| crystal | space group | case | observed | method | remark | result |
|---|---|---|---|---|---|---|
| trigonal ReSnSe4 | P3m1, #156 | - | - | rev-vdW-DF2 | - | volume per atom 23.5 Å³/atom |
| trigonal AlTlPAs | P3m1, #156 | - | - | PET-OMAD-S (machine-learned potential) | - | enthalpy of formation -0.09 eV per atom |
| trigonal Zn2HgCd3Se6 | P3m1, #156 | - | - | HSE06@PBE | - | calculated energy gap 0.92 eV |
| Sc2MnRh5C2 | P4/mbm | - | - | DFT-PBE | - | maximum local spin moment 3.700 μ_B |
| h-BN | - | under biaxial strain of -1.5% in the (0001) plane | - | DFT-r2SCAN | doubtful | hole effective mass (harmonic mean over directions) 1.221 mₑ |
| orthorhombic MoHfP2 | Imm2, #44 | - | - | PET-OMat-S (machine-learned potential) | - | volume per atom 16.2 Å³/atom |
| 2H-SiC | - | - | volume 10.34 Å³/atom (diffraction) | DFT (LDA) | - | volume per atom 10.1 Å³/atom |
| tetragonal TiCaO3 | P4mm, #99 | - | TiCaO3 (Pnma): volume 11.17 Å³/atom (298 K, diffraction) | DFT-PBEsol | - | volume per atom 11.6 Å³/atom |
| tetragonal In4Se | P-42_1c, #114 | - | - | DFT-PBEsol | - | enthalpy of formation -0.06 eV per atom |
| orthorhombic Sn4SiGe5 | Imm2, #44 | +3% biaxial strain parallel to (001), zero out-of-plane strain | - | rev-vdW-DF2 | - | density of states N(E) averaged over approximately EF ± 0.2 eV 0.112 states/eV per atom |
| rhombohedral B4AlNP4 | R3m, #160 | - | - | PET-OMat-S (machine-learned potential) | - | enthalpy of formation -0.56 eV per atom |
| trigonal Ga3P2As | P3m1, #156 | shear strain of +1.8% between the [1-100] and [0001] directions | - | PW91 | doubtful | electron band mass 0.18 mₑ |
| orthorhombic HfMnSi | Cmcm, #63 | - | - | DFT-PBEsol | - | density of states N(E) averaged over approximately EF ± 0.4 eV 0.677 states/eV per atom; spin polarisation of the electronic states near the Fermi level -4.27 %; maximum local spin moment 1.374 μ_B |
| rhombohedral Zn2SeTe | R3m, #160 | - | - | DFT-r2SCAN | - | volume per atom 25.6 Å³/atom |
| monoclinic GeSi2O6 | C2, #5 | under biaxial strain of -2.25% in the (100) plane | - | HSE06@PBE | - | calculated direct band gap 6.476 eV |
| monoclinic Mg4SeTe3 | Cm, #8 | under biaxial strain of -1.5% in the (001) plane | - | DFT-PBEsol | - | strain energy per atom 2.203 meV atom⁻¹; ⟨σ∥⟩ (tension positive) -0.748 GPa |
| tetragonal TiZrO4 | I-4m2, #119 | uniaxial strain ε = +3% along [001] | - | rigid-ion Morse (force field) | - | volume per atom 13.1 Å³/atom |
| BaCuSnSe4 | I4mm | - | - | SevenNet-l3i5 (machine-learned potential) | - | volume per atom 27.8 Å³/atom |
| anatase HfO2 | I4_1/amd, #141 | - | HfO2 (P21/c): volume 11.53 Å³/atom (diffraction) | DFT-PBE | - | volume per atom 14.3 Å³/atom |
| Ba3CdTa2O9 | P-3m1 | - | - | DFT-PBE | - | enthalpy of formation -2.74 eV per atom |
| rhombohedral AuPd | R-3m, #166 | under biaxial strain of -1% in the (10-10) plane | - | DFT-PBEsol | - | volume per atom 15.6 Å³/atom |
| rock-salt RbBr | Fm-3m | - | volume 40.65 Å³/atom (diffraction) | DFT-PBEsol | - | volume per atom 39.5 Å³/atom |
| tetragonal TiHfO4 | P-4m2, #115 | - | - | DFT-PBE | - | wavenumber of the lowest-lying optical phonon at the Brillouin zone centre (negative if imaginary) -127.9 cm^-1 |
| orthorhombic GaLiBr4 | Cmmm, #65 | at the lattice parameters of LiAlBr4 | - | PBE+D3(BJ) | - | mean nearest-neighbour distance 2.532 Å; mean distance d_avg of the 6 nearest atoms from the Ga site 2.556 Å |